1. Ga2Al3N5 (R3m), at 6 GPa: HSE06 hybrid DFT calculated smallest valence-to-conduction band gap at the same k-point 4.422 eV; vs experiment: Al0.6Ga0.4N (alloy, wurtzite, P63mc): band gap 4.72 eV (film, 295 K, optical transmission)
2. Zn5S2Se2Te (Imm2, #44): DFT (PBEsol) (remark: doubtful) average ε_∞ 7.329, lattice thermal conductivity at 300 K, averaged over x, y and z 10.46 W/m-K, average lattice thermal conductivity of the isotopically pure crystal at 300 K 10.83 W/m-K, polarization-averaged long-wavelength refractive index 2.707
3. CaH4O2BrCl (Imm2, #44): MS1 (remark: doubtful) hole conductivity effective mass (directional harmonic mean) 2.011 m₀
4. HfZr2Zn3 (P4/mmm, #123): SOGGA DOS within ~0.2 eV of E_F 0.235 states/eV per atom
5. lanthanum niobate (I4_1/a, #88), uniaxially strained by +1.5% along [001]: DFT (PBEsol) calculated smallest valence-to-conduction band gap at the same k-point 4.278 eV; vs experiment: unstrained LaNbO4 (monoclinic fergusonite, C2/c): band gap 4.35 eV (powder, UV-vis diffuse reflectance)
6. hafnium disilicide (P6_222, #180): DFT (PBEsol) (remark: without LO-TO splitting) top zone-centre optical mode 356 cm-1
7. Sn3Ge2SiN8 (R3m, #160), 6 GPa: DFT (PBEsol) min. optical phonon freq. at Γ (imag. as negative) 90.50 cm-1, lattice thermal conductivity at 300 K, averaged over x, y and z 26.30 W/m-K, phonon thermal conductivity perpendicular to the c-axis at 300 K 25.02 W/m-K, lattice thermal conductivity in the c direction at 300 K 28.85 W/m-K, average lattice thermal conductivity of the isotopically pure crystal at 300 K 27.50 W/m-K
8. TlHIBr (Ima2): HSE06 hybrid DFT calculated electronic band gap 2.68 eV